When Ta4NiAl in P4/mcc is calculated with r2SCAN, the computed bandgap is 0.00 eV.
We ran DD-RSH-CAM with spin-orbit coupling on Ag2MgSiTe4 in I-4 and found that its computed bandgap is 1.90 eV.
We ran DD-RSH-CAM with spin-orbit coupling on NbO5Ta in Pnma and found that its computed bandgap is 5.57 eV.
When AuBe3Ir2 in P4/mmm is calculated with r2SCAN, the computed bandgap is 0.00 eV.
We ran DD-RSH-CAM with spin-orbit coupling on Ag2S3Si in Cc and found that its computed bandgap is 3.03 eV.
We ran HSE06 on Ag6F12V in R-3 and found that its computed bandgap is 0.00 eV.
We ran r2SCAN+rVV10 on AgCuHgSnS4 in I-4 and found that its computed bandgap is 0.00 eV.
When As3KSi3 in Pbam is calculated with HSE06, the computed bandgap is 2.02 eV.
We ran HSE06 on S2Sb2Te in R-3m and found that its computed bandgap is 1.19 eV.
When HgTm2 in I4/mmm is calculated with r2SCAN+rVV10 (remark: 4f levels left out), the computed bandgap is 0.00 eV.
When monticellite (CaMgSiO4) in Pnma is calculated with HSE06, the computed bandgap is 6.53 eV.
When O5TaV in Pnma is calculated with G0W0 with spin-orbit coupling, the computed bandgap is 3.98 eV.
When calcium metagermanate in R-3m is calculated with HSE06, the computed bandgap is 4.72 eV.
When NaCl-type lanthanum mononitride is calculated with r2SCAN, the computed bandgap is 0.20 eV.
When Cd2ZnSe3 in Cc is calculated with r2SCAN+rVV10, the computed bandgap is 1.22 eV. Experiment gives Cd2ZnSe3 (alloy, P63mc) a band gap of 1.99 eV (295 K, photoluminescence).
We ran HSE06 on Hf2TiO6 in P42/mnm and found that its computed bandgap is 4.35 eV.